DFT results

[r²SCAN+D3(BJ)-ATM] Br5 Sb1 Sr4 [C2/m, No. 12]: E_f = -2.3 eV atom⁻¹
[DFT-LDA] Au2 Cd1 Se1 Si1 Te3 [Cm, No. 8]: E_f = -0.1 eV atom⁻¹
[r²SCAN] Cd1 In2 O6 Si1 [R3, No. 146]: volume = 11 Å³/atom
[r²SCAN+SOC] orthorhombic NiGe [Pnma], +1.6% biaxial strain in the (010) plane: volume = 13 Å³/atom; vs experiment: unstrained NiGe (Pnma): volume 13.40 Å³/atom (diffraction)
[DD-r²SCANH] O2 S1 [Fdd2, No. 43]: calculated VBM–CBM gap = 7.3 eV
[PET-OMat-S (machine-learned potential)] As1 Bi1 Cd2 K1 Na1 [Imm2, No. 44]: volume = 31 Å³/atom
[r²SCAN+rVV10] TlIn3F4 [I4mm] (remark: doubtful: the cell and its end members may not have kept one structure): energy of mixing ΔE_mix (reference states: TlF and InF, both in space group P4/nmm) = -9.534 meV atom⁻¹
[DFT-LDA] Cs1 Rb1 Te1 [F-43m, No. 216]: volume = 50 Å³/atom
[GGA-PBEsol] Co1 Ir1 Mo1 W1 [Pmmm, No. 47], -1.2% biaxial strain in the (001) plane: volume = 13 Å³/atom
[r²SCAN] Al1 V3 [P4/mmm, No. 123]: basal-plane resistivity due to electron-phonon scattering at room temperature = 27.99 uOhm cm, ρ_c (phonon-limited, 300 K) = 78.77 uOhm cm, electron-phonon interaction constant lambda = 0.459, average distance an electron travels between collisions at room temperature = 3.675 nm
[vdW-DF-cx] BaGaNbO5 [C2/c] (remark: doubtful: it includes the strain energy of another functional's geometry): E_f = -2.7 eV atom⁻¹
[r²SCAN] Rb2MgCdAs2 [P-4m2]: crystal density = 4.354 g/cm3, nearest-neighbor distance averaged over all atoms = 3.025 Å, cell length a = 4.605 Å, lattice parameter c = 8.226 Å, avg. NN distance at the Rb site (13 neighbors) = 3.765 Å
[r²SCAN] Zn1 Zr5 [P-62m, No. 189]: calculated VBM–CBM gap = 0.0 eV
[DFT-LDA] F6 K2 Mn1 V1 [Fm-3m, No. 225]: conduction-band effective mass = 0.52 m0
[r²SCAN] Be1 Cl4 Cu2 [I-42m, No. 121]: volume = 20 Å³/atom
[HISS] Ni2 Sn1 Ta2 [Cmmm, No. 65] (remark: without LO-TO splitting): highest phonon wavenumber at q = 0 (without LO–TO splitting) = 304 cm^-1
[Stillinger-Weber (force field)] ordered HgS0.8Te0.2 [I-4m2, No. 119]: lowest optical-branch frequency at the BZ center (negative for an imaginary mode) = 36.95 cm^-1
[rVV10] Ag2 Bi2 O2 S1 Se1 [P4mm, No. 99]: directionally averaged hole effective mass (harmonic mean) = 0.470 m0, Hill shear modulus = 25.79 GPa, modulus of elasticity (Hill average) = 69.55 GPa, c11 = 130.4 GPa, c12 = 70.67 GPa
[DFT-LDA] Ge1 Mg1 O3 [R32, No. 155]: E_f = -2.5 eV atom⁻¹; vs experiment: Ge1 Mg1 O3 (phase not stated): formation enthalpy -1208.3 kJ/mol (298 K)
[LAK] Sr2Ca2MgCdAs2Sb2 [Cm]: volume = 31 Å³/atom
[SCAN] Nb3 W1 [Pm-3n, No. 223], +1.12% shear strain between [001] and [110]: mean density of states in a window of roughly ±0.2 eV centred on E_F = 1.185 states/eV per atom
[GGA-PBEsol] Cr1 Rh2 [P6_3/mmc, No. 194], -1% biaxial strain in the (11-20) plane: lowest optical-branch frequency at the BZ center (negative for an imaginary mode) = 67.19 cm^-1
[HSEsol] Mg2La2Pd [I4/mmm], -1.5% biaxial strain in the (001) plane (remark: without LO-TO splitting): highest phonon wavenumber at q = 0 (without LO–TO splitting) = 229 cm^-1
[r²SCAN] Nb1 Pt4 [I4/m, No. 87]: mean density of states in a window of roughly ±0.2 eV centred on E_F = 0.970 states/eV per atom